Simulation summary

crystal, symmetry, case, functional, remark, result, observed
NiAs-type chromium monotelluride, P6_3/mmc, -, DFT-PBEsol, -, volume 21 Å³/atom, volume 21.31 Å³/atom (diffraction)
PdAuSn8, C222, [010] axis strained uniaxially by +3%, revPBE, -, "near-Fermi-level density of states (DOS, window half-width ≈ 0.2 eV) 0.458 states/eV per atom", -
Ta4Co7Cu, C2/m, -, EAM (force field), -, isotropic shear modulus μ (Hill approximation) 69.56 GPa; Young's modulus (Voigt–Reuss–Hill average) 185.7 GPa; Poisson's ratio (Hill) 0.335; isotropic aggregate VP 4.692 km/s; polycrystalline shear wave velocity 2.339 km/s; Debye temperature from elastic wave velocities 331.8 K, -
CoAgInSb, Pmn2_1, -, MACE-MPA-0 (machine-learned potential), -, ΔHf 0.1 eV atom⁻¹, -
ordered GaSe0.5S0.5, -, 2D sheet, HSE06@PBE, -, calculated lowest direct bandgap 3.295 eV, -
InGa2As3, I-4m2, "+2.4% biaxial strain in (001), no Poisson relaxation", DFT-r2SCAN, -, calculated VBM–CBM gap 0.2 eV, -
RbGaH4, I-4m2, applied [001]–[110] shear of +1.5%, HSE06@PBE, -, calculated VBM–CBM gap 4.9 eV, -
HfZrSiGeO8, I-4m2, +1.2% biaxial strain parallel to (001), DFT-r2SCAN, -, directionally averaged hole effective mass (harmonic mean) 2.540 m0, -
Ga3Ge, C2/m, -, DFT-PBE, -, ΔHf 0.1 eV atom⁻¹, -
GeBi4Te7, P-3m1, at p = 6 GPa, DFT (LDA), -, calculated lowest direct bandgap 0.151 eV, "GeBi4Te7 (P-3m1) at ambient pressure: band gap 0.21 eV (powder, temperature dependence of resistivity in the intrinsic region)"
CoNiAl, I4mm, -, DFT-PBE, -, net magnetization 0.4 Bohr magnetons per atom, -
Cu3Au-type Nb3Si, -, -, DFT-PBE, -, average Fermi velocity 2.978 10⁵ m/s, -
NiTiO2Br2, -, sheet, DFT-PBEsol, -, net magnetization 0.3 Bohr magnetons per atom, -
HfNbS4, I-4m2, at p = 5 GPa, MACE-MPA-0 (machine-learned potential), -, volume 20 Å³/atom, -
CoAg3, P-6m2, -, DFT-PBE, -, volume 16 Å³/atom, -
BiNb2SbS4, P-3m1, -, DFT-PBE, -, ΔHf -0.8 eV atom⁻¹, -
Ir7Pt, Cmmm, -, DFT-r2SCAN, -, length of lattice vector a 5.461 angstrom; cell parameter along the b axis 7.729 angstrom; lattice parameter c 5.464 angstrom; density 22.18 g/cm^3; mean NN distance 2.714 angstrom; distance from platinum to the closest atom in its first coordination shell 2.730 angstrom, -
InAlSb2, P3m1, -1% uniaxial strain along [11-20], GW (G0W0 from PBE), -, calculated VBM–CBM gap 0.9 eV, -
double perovskite cesium sodium scandium chloride, Fm-3m, -, DFT-r2SCAN, doubtful, directionally averaged hole effective mass (harmonic mean) 1.747 m0, -
WC (tungsten carbide), P6_3mc, -, DFT-PBEsol, doubtful, average Fermi velocity 3.443 10⁵ m/s, -
Sc2InGaO6, P-3m1, -, DFT-PBEsol, without LO-TO splitting, maximum zone-center phonon frequency (no LO-TO splitting) 655 cm^-1, -
Hf2CoPd3Si4, C222, -, MACE-MPA-0 (machine-learned potential), -, isotropic shear modulus μ (Hill approximation) 63.71 GPa; Young's modulus (Voigt–Reuss–Hill average) 171.1 GPa; Poisson's ratio (Hill) 0.343; isotropic aggregate VP 5.338 km/s; polycrystalline shear wave velocity 2.610 km/s; Debye temperature from elastic wave velocities 353.5 K, -
Pb3SSeTe, P3m1, -, DFT-PBEsol, -, density 8.210 g/cm^3; mean NN distance 3.036 angstrom; length of lattice vector a 4.346 angstrom; lattice parameter c 10.63 angstrom; mean first-shell distance at the Pb site 3.052 angstrom, -
Hf3Zr2S3Se7, P3m1, +0.75% biaxial strain parallel to (0001), HSE06@PBE, -, calculated VBM–CBM gap 1.2 eV, -